First-principles data

* tetragonal VNbBa2O6 in I4/mmm: r2SCAN+U formation energy per atom -3.16 eV per atom
* cubic P2O5 (phosphorus pentoxide) in I213: DFT (r2SCAN) formation energy per atom -2.07 eV per atom [lab value: P4O10 (hexagonal, R3c): formation enthalpy = -2984 kJ/mol, or -2.2091 eV/atom (298 K)]
* TlYO3 in R-3: DFT (r2SCAN) formation energy per atom -2.27 eV per atom
* Dy5Rh6Sn18 in F-43m: DFT (r2SCAN) formation energy per atom -0.55 eV per atom
* trigonal Ta2YbO6 in P-31m: DFT (r2SCAN) formation energy per atom -3.23 eV per atom
* trigonal CuY2Se3Br in P3m1: r2SCAN+rVV10 formation energy per atom -1.68 eV per atom
* hexagonal IrRu3 in P63/mmc: DFT (r2SCAN) formation energy per atom -0.06 eV per atom
* monoclinic Au2O4B in C2/m: r2SCAN+rVV10 formation energy per atom -0.87 eV per atom
* rhombohedral ScSiS3 in R-3, no spin: DFT (PBE) formation energy per atom -1.23 eV per atom
* tetragonal Li5OBr3 in P4/mmm: DFT (PBE) formation energy per atom -1.64 eV per atom
* orthorhombic Ir2SrB2 in Fddd: DFT (r2SCAN) formation energy per atom -0.73 eV per atom
* Lu2BiOF7 in Cm: hybrid DFT (HSE06) formation energy per atom -3.50 eV per atom
* orthorhombic Y2CsF7 in Cmmm: DFT (r2SCAN) formation energy per atom -4.13 eV per atom
* Li3FeNbO5 in P1: r2SCAN+U formation energy per atom -2.42 eV per atom
* cubic Cu3CaGe4O12 in Im-3: DFT (PBE) formation energy per atom -1.38 eV per atom
* monoclinic Ni3Pb2O8 in C2/m: r2SCAN+U formation energy per atom -0.92 eV per atom
* cubic SnIn2S4 in Fd-3m: DFT (r2SCAN) formation energy per atom -0.58 eV per atom
* orthorhombic Ag2Li3 in Immm, no spin: DFT (r2SCAN) formation energy per atom -0.15 eV per atom
* TaOCl2 in C2/m: vdW-DF3-opt2 formation energy per atom -2.05 eV per atom [lab value: TaOCl2 (phase not stated): formation enthalpy = -188 kcal/mol]
* KNaBr2 in R-3m: r2SCAN+rVV10 formation energy per atom -1.88 eV per atom
* tetragonal OsGaSr2O6 in I4/m: DFT (r2SCAN) formation energy per atom -2.30 eV per atom
* triclinic TiNaCl5 in P1: DFT (r2SCAN) formation energy per atom -1.89 eV per atom
* HfTiN2Cl2 in P2/c: r2SCAN+rVV10 formation energy per atom -2.01 eV per atom
* rhombohedral TaGaPb2O6 in R3: DFT (PBE) formation energy per atom -1.89 eV per atom
* monoclinic PbSeO3 (lead selenite) in P21/m: DFT (PBE) formation energy per atom -1.02 eV per atom [lab value: formation enthalpy = -537.6 kJ/mol (monoclinic, 298 K)]
* orthorhombic osmium diboride: DFT (PBE) formation energy per atom -0.21 eV per atom
* orthorhombic GaEuO3 in Pnma: DFT (r2SCAN) formation energy per atom -2.63 eV per atom
* tetragonal PdMnThSi2 in P42/mmc: DFT (r2SCAN) formation energy per atom -0.80 eV per atom
* rhombohedral KCu3CdC6N6 in R3: DFT (r2SCAN) formation energy per atom 0.20 eV per atom
* cubic KRbSiF6 in F-43m: DFT (r2SCAN) formation energy per atom -3.41 eV per atom
* tetragonal CsBF4 (cesium tetrafluoroborate) in P4/nbm: r2SCAN0 formation energy per atom -3.33 eV per atom [lab value: CsBF4 (Pnma): formation enthalpy = -3.261 eV/atom (298.15 K, National Bureau of Standards critical evaluation of thermochemical measurements)]
* orthorhombic W4TaC5 in Amm2: r2SCAN+rVV10 formation energy per atom -0.21 eV per atom